Simulation summary

Zr3Ti5Si8 (space group Pmm2), at 2 GPa | WC | density of states within about 0.4 eV of the Fermi level: 0.584 states/eV per atom
InGa3Te4 (space group P3m1), +2% biaxial strain in the (0001) plane | PBE+D3(BJ) | energy relative to the unstrained cell: 5.208 meV/atom | mean in-plane stress, positive in tension: 1.314 GPa
Cu2ClBr (space group P3m1) | DFT (PBEsol) (remark: without LO-TO splitting) | highest zone-center phonon: 245 cm⁻¹
Ge7Si (space group P3m1) | GFN1-xTB (tight binding) | volume: 24 Å³ per atom
Ru2GeSi (space group P21) | optB88-vdW | calculated band gap: 0.2 eV; vs experiment: RuSi0.5Ge0.5 (alloy, P213): band gap = 0.2 eV (electrical transport)
Ni2InSb (space group Fm-3m) | DFT (PBEsol) | volume: 16 Å³ per atom
IrCo2Al (space group P4/mmm) | PET-OMat-S (machine-learned potential) | bulk modulus: 192 GPa
Pt2Si3 (space group P63/mmc) | DFT (PBE) | lattice constant a: 3.939 Å | lattice constant c: 12.09 Å | density: 9.699 g/cm³ | mean distance to the nearest neighbour: 2.478 Å | shortest distance from Si to its first shell of neighbours: 2.434 Å | longest distance from Si to its first shell of neighbours: 2.652 Å; vs experiment: Pt2Si3 (P63/mmc): a = 3.841, c = 11.924 Å (film, X-ray diffraction)